When Y4Rh9Si5 (0001) (space group R-3m, #166) is calculated with r2SCAN, the surface energy is 1.8 J/m².
When CuCd2(PO4)2 (space group P2_1/c, #14) is calculated with r2SCAN+U, the volume is 12 Å³ per atom. When CuCd2(PO4)2 (P-1) is measured, the volume is 12.51 Å³/atom (295 K, diffraction).
We ran HSEsol on Be7ZnSn8Sb16 (space group I-4, #82) and found that its volume is 28 Å³ per atom.
When MnBe3 (space group P4/mmm, #123) is calculated with r2SCAN, the shear modulus is 120 GPa and the Young's modulus is 272 GPa.